DFT results

AgCo (P-6m2), uniaxial strain ∥ [1-100]: -3.6% by PBEsol -> mean ε_trans 1.365 %
ordered In0.5Ga0.5P (P3m1), P3m1 chemical order, 12% hetero-pairs by revPBE+D3(BJ) (remark: doubtful: it includes the strain energy of another functional's geometry) -> E − E(P3m1 order, 25% unlike pairs) 0.312 meV per atom
NaNbO3 (Amm2), uniaxial strain ∥ [010]: -2% by PET-OMat-S (machine-learned potential) -> cell volume per atom 13.0 Å³ per atom [expt.: unstrained NaNbO3 (Pbcm): volume = 11.88 Å³/atom (diffraction)]
TaNb6N7 (R-3), at 3 GPa by r2SCAN -> unit cell dimension a 8.298 angstrom, c 7.512 angstrom, crystal density 9.301 g/cm^3, avg. NN distance rNN 2.137 angstrom, smallest first-neighbour distance of tantalum 2.113 angstrom, distance from tantalum to the furthest atom in its first coordination sphere 2.113 angstrom
ZnSiPAs (I212121) by PBE -> cell volume per atom 20.7 Å³ per atom
defect chalcopyrite Ga2HgS4 (I-4), +1.5% (001) biaxial strain, out-of-plane dimension fixed by MACE-MPA-0 (machine-learned potential) -> E_strained − E_unstrained 2.632 meV per atom, ⟨σ∥⟩ (tension positive) 1.129 GPa
AuInSn (I4mm) by PBE+D3(BJ) -> cell volume per atom 22.5 Å³ per atom
SnBr4 (P-43m) by rev-vdW-DF2 -> ν_VRH 0.230
Al3As6Ga2In (Cm) by PBEsol -> ΔEf -0.34 eV atom⁻¹
LaO (R3m), lattice fixed to that of GdO by PBE -> avg. NN distance rNN 2.327 angstrom, average La-site bond length (4 nearest neighbors) 2.331 angstrom
GaIn2PSb2 (Imm2), shear strain of +1.8% between the [100] and [001] directions by PET-OMat-S (machine-learned potential) -> lowest q = 0 optical phonon frequency ν_opt (minus sign if imaginary) 42.54 cm⁻¹
ordered YSc0.5In0.5N2 (P2/m) by PBEsol -> hole eff. mass (directional harmonic avg.) 0.399 m_0
W6PtAl (Pm-3) by EAM (force field) -> longitudinal sound velocity vl (polycrystalline) 5.230 km s⁻¹, transverse wave speed cT in a polycrystalline solid 2.768 km s⁻¹, ΘD (elastic) 360.3 K
GeSi5 (P3m1), under 1 GPa pressure by LDA -> calculated Eg^dir 1.395 eV
ordered Sn0.5Ge0.25Si0.25 (Pmm2) by TPSS (remark: doubtful: it includes the strain energy of another functional's geometry) -> ΔEf 0.13 eV atom⁻¹
As2K4Zn (R-3m) by PET-MAD-S 1.6+D3(BJ) (machine-learned potential) -> lowest q = 0 optical phonon frequency ν_opt (minus sign if imaginary) 40.95 cm⁻¹
ReO3-type AlF3, -2% equibiaxial strain in (001) by PBEsol -> E_strained − E_unstrained 11.66 meV per atom, ⟨σ∥⟩ (tension positive) -7.670 GPa
FeIn4MnO8 (F-43m), +2% equibiaxial strain in (001) by PW91 (remark: not the ground state) -> largest local magnetic moment (spin contribution) 4.577 μ_B
ordered In0.5Ga0.25Al0.25N (Pm), uniaxial strain ∥ [001]: +1% by PBEsol -> unit cell dimension a 5.463 angstrom, unit-cell parameter b 3.320 angstrom, c 5.826 angstrom, crystal density 6.010 g/cm^3, avg. NN distance rNN 1.967 angstrom, smallest first-neighbour distance of gallium 1.922 angstrom
ordered Hf0.5Ti0.5N (P-6m2) by PBEsol (remark: doubtful) -> Fermi velocity averaged over the Fermi surface 4.263 10⁵ m/s
CdMnO6Ti2 (R3), shear strain of +2.4% between the [11-20] and [0001] directions by PBE -> magnetic moment per atom 0.50 Bohr magnetons per atom
ordered Sn0.5Ge0.5Pb2 (P3m1) by PBEsol -> ΔEf 0.28 eV atom⁻¹
InAlP2 (P-4m2) by PBE0@PBE -> calculated Eg^dir 3.174 eV [expt.: In0.5Al0.5P (zincblende random alloy, F-43m): smallest direct gap = 2.6 eV (film, low-temperature optical absorption)]
ordered MoS1.5Se0.5 (P3m1), uniaxial strain ∥ [11-20]: +3.6% by GW (G₀W₀@PBE) -> calculated band gap 1.01 eV [expt.: MoS1.5Se0.5 (alloy, P63/mmc): optical gap = 1.79 eV (1 layer, photoluminescence)]